Calculated properties

- Cs2Zr2O5 (space group #12), temperature: 300: PET-MAD, anharmonic (SCPH), static frequency at 300 K, on a structure that the potential relaxed and DFT didn't static SCPH frequency of the lowest zone-center optical mode at 300 K using an MLIP 41 1/cm
- Li9Y (space group #166): r2SCAN ΔEf 0.1 eV per atom
- La(HF2)3 (space group Pm-3): HSE06, of the electrons alone, at long wavelengths birefringence 0.000, optical index n 1.510
- Sr2ZnN2 (space group #139): r²SCAN+rVV10 (remark: or more) highest hole effective mass in any crystal direction 50 m0
- SrTeO3 (strontium tellurite) (space group #1): r2SCAN net magnetization 0.0 Bohr magnetons per atom
- CaMgAl (space group #74): r2SCAN D_calc 2.08 g/cm^3, ΔE vs. competing phases 35 meV atom⁻¹, cohesive energy 2.67 eV per atom, density of states at the Fermi level 0.55 per eV per atom
- GdFeO3-type barium zirconium sulfide: r²SCAN+rVV10 D_calc 4.34 g/cm^3, ΔE vs. competing phases -32 meV atom⁻¹, cohesive energy 5.65 eV per atom
- Ba2PCl (space group #166): evGW0 theoretical energy gap 2.3 eV
- PbCO3 (space group R3m), gap: HSE06, wavelength: 589, thickness: 500: an independent-particle absorption spectrum with spin-orbit coupling (PBE, with HSE06's shift) theoretical SOC-included offset of the absorption edge above Eg 0.28 eV, spread in the absorption edge across light polarizations with SOC 0.02 eV, absorption coefficient at 589 nm with SOC 0.00 per μm, solar cell efficiency limit η_max at 500 nm absorber thickness including spin-orbit interaction 0.0 %, real part of the complex refractive index at 589 nm including spin-orbit effects 2.11, optical birefringence at λ = 589 nm with spin-orbit interaction 0.308
- Ca2Nb2O7 (calcium pyroniobate) (space group #9): r2SCAN static dielectric constant κ 100; vs experiment: Ca2Nb2O7 (P21): static permittivity 45 (298 K, approximate, at 50 MHz)
- Li2MgZnSb2 (space group #122): optB86b-vdW ΔEf -0.5 eV per atom
- La2CuGe2 (space group #12): r2SCAN ΔEf -0.8 eV per atom
- GeB2O3(OH)2 (space group #8): G0W0 with spin-orbit coupling theoretical energy gap 7.3 eV
- Cs2TeO4 (cesium tellurate) (space group #91), temperature: 300: r2SCAN lattice thermal conductivity along the most conductive direction at 300 K (BTE, r2SCAN) 1.04 W/(m·K), average lattice thermal conductivity κL at 300 K without isotope scattering (Boltzmann transport equation, r2SCAN) 0.59 W/(m·K), four-phonon scattering rate of heat-carrying phonons normalized to their total rate at 300 K (Boltzmann equation, r2SCAN functional) 13 %, mean free path above which phonons carry half of the heat at 300 K (Boltzmann transport, r²SCAN) 2.4 nm
- Ba2Ga2H9F (space group #146): PBE ΔEf -0.6 eV per atom
- LaWN3 (space group R3c): HSE06 theoretical direct band gap 2.26 eV; vs experiment: smallest direct gap 2.2 eV (powder)
- CaRhHgH (space group P-6m2): phonons alone in PBEsol, at 300 K electronic mean free path ℓ at T = 300 K 12.3 nm
- BrF3 (space group P212121): r²SCAN+D4 net magnetization 0.0 Bohr magnetons per atom
- TcSiP (space group #36): r2SCAN theoretical direct band gap 1.06 eV
- ErNb4C5 (space group P-1): r2SCAN D_calc 8.39 g/cm^3, ΔE vs. competing phases 12 meV atom⁻¹, density of states at the Fermi level 0.29 per eV per atom
- Li2HfTeO6 (space group #146): r2SCAN ΔEf -2.3 eV per atom
- Hg3Se2Cl2 (space group #199): r²SCAN, of the electrons alone, at long wavelengths optical index n 2.306, birefringence 0.000
- Ga2GeO5 (space group #12), compare: mixture: PBEsol against the same mixture PBEsol energy relative to the mixture of competing phases 18 meV atom⁻¹
- HgIn2Se2 (space group P-3m1): an independent-particle absorption spectrum (r²SCAN+rVV10, shifted to HSE06's gap) optical anisotropy Δn (589 nm) 0.137, real refractive index (589 nm) 3.35, theoretical absorption onset offset E_onset − Eg 0.06 eV
- SrErMg2 (space group #123): PBEsol, Reuss's bound at 300 K bulk modulus in the Reuss approximation at 300 K calculated with the PBEsol functional 28.9 GPa
- Nb2In7C (space group #160): r²SCAN, from the optical spectrum plasma frequency ωp of the free electrons 5.03 eV
- KCaBiF6 (space group #174): r2SCAN D_calc 5.37 g/cm^3, cohesive energy 4.43 eV per atom
- tetragonal yttrium dicarbide (space group #139): r2SCAN logarithmic average phonon frequency ω_log in r2SCAN 24.7 meV, λL (clean limit, r2SCAN) 35 nm, ξ_clean (r²SCAN) 285 nm, superconducting gap variation over the Fermi surface (r2SCAN) 22 %, r2SCAN-calculated λ × mean-squared phonon energy 1181 meV²
- CuTe2I (space group #14): HSE06+D3 mean atomic volume 29 A^3/atom; vs experiment: volume 30.99 Å³/atom (diffraction)
- Cu5ZnAl3 (space group P-62m): PBE mean atomic volume 13 A^3/atom
- NaBiP2Se6 (space group #4): HSE06 theoretical direct band gap 2.50 eV
- Sr3GaGeN2 (space group #11): r²SCAN+rVV10 net magnetization 0.0 Bohr magnetons per atom